Ga4Se3S (space group C2/m) by HISS+SOC → computed VBM–CBM gap 2.2 eV
delafossite ScCuO2 (space group R-3m) by DFT (LDA) → computed VBM–CBM gap 2.3 eV [experiment: optical gap = 3.88 eV (3-layer polytype, powder, UV-vis absorption spectra)]
VRh3 (space group Pm-3m), (311) surface, 4.5 Å film by DFT-HSE06 → computed VBM–CBM gap 0.0 eV
BaNiGa2 (space group Cmcm) by DFT-r2SCAN → computed VBM–CBM gap 0.0 eV